B$_3$ScAl$_2$N$_6$ [#157] was studied in LAK, where its volume per atom equals 9.0 Å3/atom.

Within MACE-MPA-0 (machine-learned potential), VFe$_2$Co [#123] (+1.5% uniaxial strain along [100]) is found to have a volume per atom of 11.9 Å3/atom.

Within GFN1-xTB (tight binding), MoPtS4 [C2/m] (remark: doubtful: it relaxed to a cell whose proportions differ from the given one's by over 8%) is found to have a volume per atom of 17.4 Å3/atom.

Within PBEsol, BiSb [#13] is found to have a volume per atom of 32.4 Å3/atom.

Within PBE+D3(BJ), TaMoS$_4$ [#187] (-1% biaxial strain in the (0001) plane) is found to have a volume per atom of 17.7 Å3/atom.

Within PW91, CaAl2ZrO6 [P4/mmm] is found to have a volume per atom of 10.0 Å3/atom.

Within MACE-MPA-0 (machine-learned potential), Ni4GeSi3 [Amm2] (-0.75% biaxial strain in the (001) plane) is found to have a volume per atom of 11.8 Å3/atom.

Pb$_2$SSe [#129] was studied in rev-vdW-DF2, where its volume per atom equals 27.9 Å3/atom.

In3PAsBi [Pm] (-0.8% biaxial strain in the (001) plane) was studied in SevenNet-0 (machine-learned potential), where its volume per atom equals 31.5 Å3/atom.

Within r2SCAN+D3(BJ)-ATM+SOC, B3 AlSb is found to have a volume per atom of 29.1 Å3/atom. In experiments on AlSb (F-43m), the volume is 28.86 Å³/atom (diffraction).

rutile GeO$_2$ was studied in PBE, where its volume per atom equals 9.8 Å3/atom. As measured, it has a volume of 9.23 Å³/atom (diffraction).

W2Ag [P-3m1] was studied in EAM (force field), where its volume per atom equals 17.0 Å3/atom.

BaReH$_9$ [#194] was studied in LDA, where its volume per atom equals 9.5 Å3/atom.

Ti$_6$NbN$_7$ [#166] (-1.5% uniaxial strain along [0001]) was studied in PBE, where its volume per atom equals 9.7 Å3/atom.

Within PBE+U, Ag$_5$CoF$_8$ [#166] is found to have a volume per atom of 16.7 Å3/atom.

Within PET-OMat-S (machine-learned potential), VTi2ZrN4 [P2/m] (-1% biaxial strain in the (010) plane) is found to have a volume per atom of 10.0 Å3/atom.